| compound | symmetry | case | theory | calculated energy gap [eV] | experiment |
|---|---|---|---|---|---|
| Cd2Zn2Se3Te | C2 | +0.5% biaxial strain in the (001) plane | r2SCAN | 1.2 | - |
| tantalum disilicide | Pnma, No. 62 | - | r2SCAN | 0.0 | TaSi2 (P6422): band gap = 0 eV (a metal, no gap) |
| Zr3PbC | Cmcm, No. 63 | - | HSE06 | 0.0 | - |
| C6H6In2F2O4 | P-1, No. 2 | at 2 GPa | DD-RSH-CAM | 5.6 | - |
| Ga3AlN3P | R3m, No. 160 | -1% biaxial strain in the (0001) plane | HSE06 | 0.9 | - |
| TiAg6Al | Pmm2, No. 25 | - | PBEsol | 0.0 | - |
| Ba3SrTa2O9 | P-3m1 | - | HSEsol | 4.9 | - |
| MnCo4Ga3 | Pmmm | +0.8% biaxial strain in the (100) plane | N12 | 0.0 | - |
| zinc-blende aluminum nitride | - | at 9 GPa | DD-PBE0 | 5.1 | AlN (zincblende, F-43m) at ambient pressure: band gap = 5.4 eV (298 K) |
| 2H-tantalum disulfide | P6_3/mmc, No. 194 | - | r2SCAN+rVV10 | 0.0 | - |
| LiY2Cu2 | P4/mbm | at 4 GPa | mBEEF | 0.0 | - |
| InAl3SbAs3 | P3m1, No. 156 | - | r2SCAN | 0.9 | - |
| C16H12O2Se9 | P-1, No. 2 | on the lattice of C16H12O2S9 | HSE06+D3(BJ) | 1.7 | - |
| ZnSc2GeN4 | I-42m | - | PBEsol | 2.1 | - |
| MgHfN2 | I4_1/amd, No. 141 | - | HSEsol | 1.7 | - |
| NaIn2Br3 | Immm | Immm order | CAM-B3LYP | 4.9 | - |
| CdMg3Se4 | Pmm2, No. 25 | - | HSE06 | 2.9 | - |
| Ta3WC4 | Pm-3m, No. 221 | - | optB88-vdW | 0.0 | - |
| CuAgP2N4 | I-4, No. 82 | - | MS2 | 1.8 | - |
| lithium thioantimonate | I4/mmm, No. 139 | at 4.5 GPa | HSE06 | 0.0 | - |
| Ga2AsBi | I-42d, No. 122 | at 4.5 GPa | SOGGA11-X | 1.7 | - |
| triclinic silver dimolybdate | - | - | PBEsol | 1.2 | band gap = 2.63 eV (diffuse reflectance) |
| CsLiTeBr4Cl2 | C2, No. 5 | at 4 GPa | sX-LDA | 2.7 | - |
| HfMgTi2Bi2 | I4mm, No. 107 | - | r2SCAN | 0.0 | - |